| crystal | symmetry | theory | V/N [Å³/atom] | measured |
|---|---|---|---|---|
| Ca3NSb | P63/mmc | PET-MAD-S 1.6 (machine-learned potential) | 24.2 | Ca3NSb (Pm-3m): volume 22.87 Å³/atom (diffraction) |
| WAg2Ni | P4/mmm | PET-OMat-S (machine-learned potential) | 15.6 | - |
| ordered Rb0.6Na0.4I | #71 | PET-OMat-S (machine-learned potential) | 43.5 | - |
| BiYNa2TeSe3 | #6 | PET-MAD-S 1.6 (machine-learned potential) | 27.9 | - |
| zirconium monosulfide (ZrS) | #129 | LDA | 17.0 | volume 19.88 Å³/atom (diffraction) |
| NiBa2Si3 | #25 | r2SCAN+rVV10 | 24.4 | - |
| SnZrHfC | #187 | BEEF-vdW | 17.9 | - |
| WRu | P42/mmc | GGA-PBEsol | 14.9 | - |